First-principles data

At the PBE level, C$_{4}$Si$_{2}$TaTi in P3m1 (under biaxial strain of -0.8% in the (11$\bar{2}$0) plane) shows a lattice constant a of 3.195 Å, a unit-cell parameter c of 10.83 Å, a volumetric mass density of 5.740 g/cm³, an average nearest-neighbor distance of 1.943 Å, a shortest Ti–X distance (X in the first shell) of 1.991 Å and a distance from Ti to its farthest first-shell neighbor of 2.105 Å.

At the MACE-MPA-0 (machine-learned potential) level, Ba$_{2}$O$_{6}$TiZr in P4mm shows an atomic volume of 14.3 Å^3/atom.

At the revPBE level, Mn$_{2}$Ni$_{5}$Pt in P4/mmm shows a density of electronic states g(E) within roughly 0.2 eV on either side of the Fermi level of 0.943 states/eV per atom, a spin polarisation in the vicinity of the Fermi level of 10.59 % and a largest on-site spin moment of 3.260 μ_B.

At the SevenNet-0 (machine-learned potential) level, NiPd$_{4}$PtSi$_{3}$ in Pm (remark: doubtful: it relaxed to a cell whose proportions differ from the given one's by over 8%) shows a frequency of the lowest Γ-point optical mode (negative values denote imaginary frequencies) of 46.60 cm^-1.

Measurements on unstrained WP2 (C2/m) find a volume of 14.60 Å³/atom (diffraction). At the PBEsol level, monoclinic tungsten diphosphide ([010] axis strained uniaxially by -1.5%) shows an atomic volume of 14.3 Å^3/atom.

According to PET-MAD-S 1.6 (machine-learned potential), HfTi2C3 in C2/m has an atomic volume of 11.0 Å^3/atom.

In the lab, AlGaO3 (alloy, R-3c) shows a band gap of 6.45 eV (film, XPS energy-loss onset). At the PBEsol level, AlGaO$_{3}$ in R3c shows a theoretical electronic band gap of 3.87 eV.

According to PBE, CdO$_{7}$Si$_{2}$Sn in C2 (biaxially strained by +1.5% in the (001) plane, cell otherwise fixed) has an average nearest-neighbor distance of 1.744 Å, a shortest Sn–X distance (X in the first shell) of 2.082 Å and a distance from Sn to its farthest first-shell neighbor of 2.131 Å.

At the HSE06 level, a nanosheet of AsSbSeTe$_{2}$ (remark: doubtful) shows a valence band maximum below the vacuum level of 5.01 eV.

At the PBE level, B$_{2}$MgMn$_{2}$Ni in P6$_{4}$22 shows a formation energy from the elements of -0.17 eV atom⁻¹.

According to PBE, a sheet of InGa5Te5Se (+0.75% biaxial strain in its plane) (remark: doubtful) has a conduction band minimum below the vacuum level of 4.06 eV.

At the PET-OMAD-S (machine-learned potential) level, hcp niobium metal in P6$_{3}$/mmc shows a frequency of the lowest Γ-point optical mode (negative values denote imaginary frequencies) of -58.48 cm^-1.

According to PBEsol, ordered Ta$_{0.5}$Nb$_{0.5}$Ru in P4mm has an atomic volume of 15.6 Å^3/atom.

According to LDA, ordered Sn$_{0.25}$Ge$_{0.75}$ in P$\bar{3}$m1 (under biaxial strain of -1.6% in the (0001) plane) has a theoretical electronic band gap of 0.00 eV.

At the PET-OMAD-S (machine-learned potential) level, ordered Ge$_{0.75}$Si$_{0.25}$ in P$\bar{6}$m2 ([0001] axis strained uniaxially by -2%) shows a strain energy of 3.598 meV per atom and a σ$_{uniaxial}$ (tensile > 0) of -2.681 GPa.

At the PBEsol level, Ir$_{4}$LaSc in F$\bar{4}$3m shows an atomic volume of 17.6 Å^3/atom.

In the lab, unstrained TiO2 (anatase, I41/amd) shows a highest zone-centre phonon of 639 cm⁻¹ (powder, Raman). At the Buckingham (force field) level, anatase (titania) (under biaxial strain of -3% in the (100) plane) (remark: without LO-TO splitting) shows a highest-frequency Γ mode without LO–TO splitting of 980 cm^-1.

According to PW91, B$_{12}$PbSn in P4/mmm (pressure: 3 GPa) (remark: doubtful) has a CBM effective mass of 0.27 m₀.

At the GFN1-xTB (tight binding) level, NbW3S4Se4 in Pm (+1.5% uniaxial strain along [010]) shows a theoretical electronic band gap of 0.00 eV.

At the PBE level, ordered Ta$_{0.5}$Nb$_{0.5}$P in Imm2 (remark: without LO-TO splitting) shows a highest-frequency Γ mode without LO–TO splitting of 390 cm^-1.

At the LDA level, ordered Ta$_{0.5}$Nb$_{0.5}$C in P$\bar{6}$m2 shows a volumetric mass density of 9.713 g/cm³, an average nearest-neighbor distance of 2.116 Å, a lattice constant a of 3.665 Å, a unit-cell parameter c of 4.379 Å and a ⟨d⟩ from the C site to its 4 NNs of 2.134 Å.

According to PBE, GeLaNiSi in Pnma has a magnetic moment per atom of 0.00 Bohr magnetons per atom.

According to PET-OMAD-S (machine-learned potential), Hf$_{7}$V in P$\bar{6}$m2 (under biaxial strain of +2% in the (0001) plane) has an atomic volume of 21.2 Å^3/atom.

At the CHGNet 0.3.0 (machine-learned potential) level, MgZnO2 in P3m1 (-1% biaxial strain in the (10-10) plane) shows an atomic volume of 9.8 Å^3/atom.